Simulation summary

formula	symmetry	theory	V/N [Å³/atom]	expt.
(C6H12N10)Cl2	P-1	r²SCAN+rVV10	10.0	volume 10.36 Å³/atom (293 K, diffraction)
tetragonal CuSr$_2$NSe	P4/mmm	r2SCAN	21.2	-